NaIn2GaI4 [P2/m], +0.75% uniaxial strain along [001] | HSE06 | calculated band gap: 1.86 eV
AgPtMg2 [P4/mmm, No. 123] | LDA | volume per atom: 15.9 A^3/atom
Be4SO7 [F-43m, No. 216] | PET-OMat-S+D3(BJ) (machine-learned potential) | polycrystalline longitudinal elastic wave velocity v_l: 11.02 km/s | speed of sound (shear waves, polycrystal): 6.704 km/s | θ_D from the mean sound velocity: 1107 K
AlGaSrTe2S2 [Pnc2, No. 30] | r2SCAN | maximum phonon frequency at Γ (simulation cell): 443.1 1/cm | alloy formation enthalpy from the P4/nbm parent compounds SrGaAlTe4 and SrGaAlS4: 51.08 meV per atom
AuInSb2 [Pmm2, No. 25] | PBEsol (remark: doubtful: the cells may differ in a second way, such as a distortion that only some of them made, so their differences needn't come from the stated change) | heat of formation: 0.01 eV atom⁻¹
SrCO3 (strontium carbonate) [R3m, No. 160], +2% uniaxial strain along [1-100] | BEEF-vdW | volume per atom: 13.8 A^3/atom; vs measured: unstrained SrCO3 (Pnma): volume 12.95 Å³/atom (diffraction)
L12 Ni3Cr | HSE06 | density of states within about 0.4 eV of the Fermi energy: 0.623 states/eV per atom | spin polarisation near the Fermi level: 15.79 % | largest atomic spin magnetic moment: 3.198 μ_B
HfVS3Se [P3m1, No. 156] | LDA | net magnetic moment μ: 0.14 Bohr magnetons per atom